Computed values

cubic InP in F-43m | GGA-PBE | mean atomic volume: 26.4 A^3/atom [measured: volume = 25.03 Å³/atom (diffraction)]